hcp Cu (No. 194) / EAM (force field) / lowest Γ-point phonon frequency excluding acoustic modes (imaginary reported as negative): 88.65 1/cm
Ti2S3Se, two-dimensional structure, at the lattice parameters of Hf2S3Se / HSE06 (remark: doubtful: the cells may differ in a second way, such as a distortion that only some of them made, so their differences needn't come from the stated change) / theoretical energy gap: 1.37 eV
LaMnFeGe2 (lanthanum manganese iron germanide) (No. 119) / PBE / atomic volume: 18.0 Å^3/atom
intermetallic TaNbAl6 (No. 65), under biaxial strain of -2.25% in the (010) plane / LAK / DOS within ~0.2 eV of E_F: 0.116 states/eV per atom
Zr4HfC2N3 (No. 139) / PBEsol / DOS within ~0.2 eV of E_F: 0.259 states/eV per atom
Li3AgCr2O6 (lithium silver chromium oxide) (No. 12) / r2SCAN / net spin moment: 0.33 Bohr magnetons per atom
Hf3SnS8 (hafnium tin sulfide) (No. 164), +3% biaxial strain parallel to (0001), zero out-of-plane strain / PBE+D3(BJ) / effective mass of electrons: 0.62 m0
intermetallic MoNi2Sn (No. 225), +1.5% biaxial strain parallel to (001), zero out-of-plane strain / PBE / DOS within ~0.2 eV of E_F: 0.991 states/eV per atom / mean magnitude of the group velocity on the Fermi surface: 2.275 10⁵ m/s / spin polarisation near the Fermi level: 37.94 % / highest spin magnetic moment among all atomic sites: 0.914 μB
Cs2AgSbI6 (No. 123) / MACE-MPA-0 (machine-learned potential) / formation energy from the elements: -0.96 eV/atom
VFeI6 (vanadium iron iodide), two-dimensional structure / RPBE / WF: 5.56 eV
PbGeSbAs (No. 160) / r2SCAN / DOS within ~0.2 eV of E_F: 0.326 states/eV per atom / mean magnitude of the group velocity on the Fermi surface: 10.37 10⁵ m/s
CrCl3, sheet, on the lattice of CrBr3 / HSEsol / E_vac − E_CBM: 4.83 eV
W2MoSi6 (tungsten molybdenum silicide) (No. 21), under biaxial strain of -1% in the (010) plane / HSE03 (remark: doubtful: the gap is so narrow that the bands may be crossed or inverted) / theoretical smallest direct gap: 0.757 eV
Sr2InNbO6 (strontium indium niobium oxide) (No. 38) / SevenNet-0 (machine-learned potential) / atomic volume: 14.5 Å^3/atom; vs lab value: Sr2InNbO6 (P21/c): volume 13.36 Å³/atom (diffraction)
FeMn3Te4 (C2/m) / PBE / mean distance between the iron site and the 8 closest atoms: 2.871 Å
SMoO6 (No. 123), P = 5 GPa / PBEsol / a-axis lattice constant: 3.639 Å / cell length c: 6.928 Å / theoretical density: 4.055 g/cm³ / mean nearest-neighbor separation: 1.728 Å / mean distance between the sulfur site and the 6 closest atoms: 1.738 Å